Computed values

optB88-vdW predicts that intermetallic Nb5W4Ta (space group #123) has a computed band gap of 0.00 eV.
HSE06 predicts that Ta3NbRu2 (space group P-1) has a computed band gap of 0.00 eV.
rev-vdW-DF2 predicts that tantalum molybdenum rhenium selenide (TaMoReSe6) (space group #8) ([001], [010] shear strain component = +0.75%) has a computed band gap of 0.61 eV.
HSEsol predicts that intermetallic SrScPt2Ga2 (space group #164) has a computed band gap of 0.00 eV.
HSE06 predicts that Ag2CdSiSTe3 (space group #8) has a computed band gap of 1.15 eV.
LDA predicts that intermetallic NiCu10Al3 (space group #156) has a computed band gap of 0.00 eV.
PBEsol predicts that intermetallic Ta7V (space group #47) (+0.8% equibiaxial strain in (100)) has a computed band gap of 0.00 eV.
HSEsol gives MgPtGa (space group I4mm) a computed band gap of 0.00 eV.
PBEsol predicts that intermetallic Fe2Co9Pd (space group #156) (uniaxial strain ε = -2% along [0001]) has a computed band gap of 0.00 eV.
rev-vdW-DF2 gives Be2Br3I (space group #8) a computed band gap of 4.70 eV.
LDA predicts that VClBr3 (space group #31) (external pressure of 2 GPa) has a computed band gap of 0.00 eV.
DD-PBE0 gives C4Cl3CoO4Si (space group #146) a computed band gap of 7.45 eV.
PBEsol+DMFT gives intermetallic FeCu12In3 (space group #123) (uniaxial strain ε = +3% along [100]) a computed band gap of 0.00 eV.
SG4 predicts that Sc4PtNi2Al (space group R-3m) (-1.5% biaxial strain in the (0001) plane, other dimensions held) has a computed band gap of 0.00 eV.
HSE06 predicts that GaB2N2Sb (space group #42) has a computed band gap of 0.00 eV.
PBEsol+SOC predicts that intermetallic Ba3YZn4 (space group #123) has a computed band gap of 0.00 eV.
HISS gives Mg3LuSc2N3O3 (space group #12) a computed band gap of 2.55 eV.
PBEsol+DMFT gives manganese iron cobalt carbide (Mn2FeCoC4) (space group #82) a computed band gap of 0.00 eV.
HSE06 predicts that MgIn2SiSe6 (space group #148) has a computed band gap of 0.68 eV.
PBEsol+SOC gives calcium cobalt antimonide (CaCoSb2) (space group #129) a computed band gap of 0.00 eV.
LMBJ predicts that calcium lanthanum titanium oxide (CaLa2TiO6) (space group #148) has a computed band gap of 4.15 eV.
HSE06 gives Pb5SSe2Te2 (space group #166) (R-3m-ordered, unlike-pair fraction 29%) a computed band gap of 0.88 eV.
HSE06 predicts that Hf4TiAl3 (space group Fmmm) (+4.5% biaxial strain in the (001) plane) has a computed band gap of 0.00 eV.
B1WC gives Sr2Sb2O2Se3 (space group #12) a computed band gap of 1.34 eV. In experiments on Sr2Sb2O2Se3 (P21/c), the optical gap is 1.72 eV (at an unstated temperature, by diffuse reflectance, on a powder).